* NbO4Sr2 [I4/mmm], ε = +2% along [110], all other strain components zero: HSE06 density of states within about 0.2 eV of the Fermi energy 0.284 states/eV per atom, E(ε) − E(0) 3.586 meV per atom, uniaxial stress σ (positive in tension) 3.854 GPa
* MnRh2Al3 [P4/mmm]: r2SCAN+SOC density of states within about 0.2 eV of the Fermi energy 0.283 states/eV per atom, max. atomic spin moment m_s 2.965 μB, maximum on-site orbital magnetic moment (absolute value) 0.004 μB
* Ge2W [I4/mmm]: r2SCAN+rVV10 average volume per atom 15 Å^3/atom
* AsCMoTi [P63mc]: r2SCAN average volume per atom 13 Å^3/atom
* HfZrSi2 [Amm2], on the lattice of HfZrGa2: PBEsol intrinsic resistivity at 300 K 18 μΩ·cm
* B2Co2La [I4/mmm], pressurized to 6 GPa: PBEsol density of states within about 0.2 eV of the Fermi energy 0.421 states/eV per atom, isotropically averaged Drude plasma energy 4.079 eV, Drude plasma frequency for light polarized in the basal plane 3.646 eV, c-axis Drude plasma frequency 4.831 eV, orientationally averaged ρλ figure of merit 13.08 10⁻¹⁶ Ω m², ρλ perpendicular to the c-axis 15.86 10⁻¹⁶ Ω m²
* ZnSe (zinc(II) selenide) [P63/mmc]: LDA density of states within about 0.2 eV of the Fermi energy 0.166 states/eV per atom, Fermi-surface average of v_F 3.798 10⁵ m/s, energy relative to wurtzite 272.4 meV per atom
* Cu4Ti3 [I4/mmm]: GAM density of states within about 0.2 eV of the Fermi energy 0.569 states/eV per atom, spin polarization P close to the Fermi level -4.27 %, max. atomic spin moment m_s 0.320 μB; vs lab value: ordered moment 0.17 μB (single crystal, for Ti, 5 K, single-crystal neutron diffraction)
* Sc2YAlN4 [P3m1]: r2SCAN (remark: without LO-TO splitting) highest phonon wavenumber at q = 0 (without LO–TO splitting) 701 cm^-1
* Cu4RhTa [F-43m]: BLYP density of states within about 0.2 eV of the Fermi energy 0.343 states/eV per atom
* GeMg4Mn4Si3 [I4mm], ε = +1.5% along [110], all other strain components zero: HSE06 (remark: not the ground state; doubtful) E(ε) − E(0) 1.413 meV per atom, uniaxial stress σ (positive in tension) 1.599 GPa
* Ge3Pb2Si3 [Cm]: LDA bulk elastic modulus 64 GPa
* TiMoReS6 [Cm], at 1.5 GPa: r2SCAN+rVV10 average volume per atom 18 Å^3/atom
* IrPSe [Pmn21]: r2SCAN-L CBM effective mass 0.53 m_e
* Hf2CuB2 [Cmmm]: PBEsol density of states within about 0.2 eV of the Fermi energy 0.374 states/eV per atom, arithmetic mean of the Voigt and Reuss shear moduli 117.2 GPa, aggregate Young's modulus Y (VRH) 291.1 GPa, isotropically averaged Drude plasma energy 4.492 eV, orientationally averaged ρλ figure of merit 13.00 10⁻¹⁶ Ω m², Poisson's ratio (Hill) 0.241
* InLuO8W2 [P-3m1]: r2SCAN ΔH_f -2.5 eV per atom
* Cd2GaNaS3Se [Cm]: PBEsol bulk elastic modulus 48 GPa
* AgTa2 [I4/mmm]: PET-OMAD-S (machine-learned potential) (remark: doubtful: the cell is unstable against strain in DFT) elastic stiffness constant C11 299.0 GPa, elastic stiffness constant C12 87.00 GPa, elastic stiffness constant C13 135.7 GPa, elastic stiffness constant C33 232.1 GPa, elastic stiffness constant C44 70.36 GPa
* AuTa [Cmme], pressurized to 20 GPa: r2SCAN longest Ta–X distance (X = first-shell neighbor) 2.993 Å, volumetric strain -8.262 %
* GaAsO4 (gallium orthoarsenate) [Cmmm]: HISS average volume per atom 9 Å^3/atom; vs lab value: GaAsO4 (P3121): volume 13.61 Å³/atom (173 K, diffraction)
* AuCoIn3 [P3m1], pressurized to 9 GPa: r2SCAN average volume per atom 18 Å^3/atom
* cubic Laves phase Cr2Nb, ε = +2.4% along [110], all other strain components zero: AM05 calculated bandgap 0.0 eV
* CdNbCu4 [F-43m]: HSE06 (remark: without LO-TO splitting) highest phonon wavenumber at q = 0 (without LO–TO splitting) 322 cm^-1
* AlLuO6Y2 [R-3]: SevenNet-l3i5+D3(BJ) (machine-learned potential) bulk elastic modulus 142 GPa